Simulation summary

LaBiMn2O6 (lanthanum bismuth manganese oxide) (space group No. 146) by HSE → computed minimum direct band gap 0.63 eV
ZrGeSb (space group No. 129) by r²SCAN → crystal density 7.46 g/cm³, E_coh 4.69 eV atom⁻¹, density of states at the Fermi level 0.32 per eV per atom
schafarzikite-type MnSb2O4 by HSE → computed E_gap 2.62 eV; vs experiment: band gap 2.65 eV (optical band gap)
ThTi2O6 (thorium titanium oxide) (space group No. 12) by HSE (remark: without LO-TO splitting) → highest phonon wavenumber at q = 0 (without LO–TO splitting) 778 cm⁻¹; vs experiment: highest zone-centre phonon 765 cm⁻¹ (brannerite (monoclinic), ceramic, Raman spectroscopy)